Ru₂LaP₂ (No. 139) by DFT (PBE) -> heat of formation -1.1 eV/atom
LuKS₂ (No. 166) by r²SCAN+rVV10 -> calculated density 4.75 g/cc, cohesive energy 5.07 eV/atom
ordered Sr₀.₅Ca₂.₅P₂ (No. 164) by LAK -> magnetic moment per atom 0.0 Bohr magnetons per atom
TcLiO₄ (No. 13) by r2SCAN meta-GGA -> calculated density 4.25 g/cc, E_hull (compound itself excluded from the hull) 88 meV atom⁻¹, cohesive energy 4.90 eV/atom
Ta3C2S2 (P-6m2), no spin by DFT (PBE) -> V/N 16 Å^3/atom
Ni2B (C2/m), no spin by r2SCAN meta-GGA -> V/N 9 Å^3/atom [experiment: Ni2B (I4/mcm): volume = 8.82 Å³/atom (diffraction)]
SiHS (R3) by r2SCAN meta-GGA -> calculated density 1.53 g/cc, E_hull (compound itself excluded from the hull) 43 meV atom⁻¹, cohesive energy 3.67 eV/atom
Sr₃N₂Te (No. 161) by r2SCAN meta-GGA -> magnetic moment per atom 0.0 Bohr magnetons per atom
H₃AsO₄ (No. 1), without spin polarization by r²SCAN+rVV10 -> calculated density 3.31 g/cc, cohesive energy 3.83 eV/atom
NiCsF₄ (No. 123) by r²SCAN+U -> V/N 16 Å^3/atom
Fe₃CoO₆ (No. 2) by HSE06 hybrid DFT -> largest local moment 3.94 Bohr magnetons, spontaneous magnetization 0.11 T, energy by which FM order is favored over the best competing order -245 meV per magnetic atom
Ag₃CsS₂ (No. 164) by G0W0@r²SCAN (with r²SCAN's spin-orbit coupling added) -> calculated lowest direct G₀W₀ quasiparticle gap including SOC 3.55 eV, calculated G0W0+SOC direct–fundamental gap difference 0.39 eV
Au₂Ni₄Si₇ (No. 12) by r2SCAN meta-GGA -> heat of formation -0.3 eV/atom
antifluorite Li₂Te (No. 225) by HSE06 hybrid DFT -> calculated band-gap energy 3.2 eV
Ni₄WTa₃ (No. 123) by r2SCAN meta-GGA -> calculated band-gap energy 0.0 eV
VNbCl₆ (No. 146) by r²SCAN+U+rVV10 -> magnetic moment per atom 0.0 Bohr magnetons per atom
BiTh2ON (P3m1) by r²SCANh -> magnetic moment per atom 0.0 Bohr magnetons per atom
PdYB₄ (No. 65) by DFT (PBE) -> calculated density 6.25 g/cc, E_hull (compound itself excluded from the hull) 103 meV atom⁻¹, cohesive energy 5.94 eV/atom, DOS at E_F 0.34 per eV per atom
MnCs₂Cl₅ (No. 123) by r²SCAN+U+rVV10 -> heat of formation -1.9 eV/atom
RuWB (No. 63) by r2SCAN meta-GGA -> shear modulus of elasticity 157 GPa, elastic modulus 403 GPa
Ta₂Hf₃Mn₂O₁₃ (No. 8) by DFT (PBE) -> heat of formation -2.8 eV/atom
π-YBO₃ by HSE06 hybrid DFT -> calculated band-gap energy 7.2 eV
Ti₂LiO₄ (No. 74) by r²SCAN+U -> calculated density 3.68 g/cc, E_hull (compound itself excluded from the hull) -1 meV atom⁻¹
Co₄NbSc (No. 216) by DFT (PBEsol) -> calculated density 8.30 g/cc, DOS at E_F 1.29 per eV per atom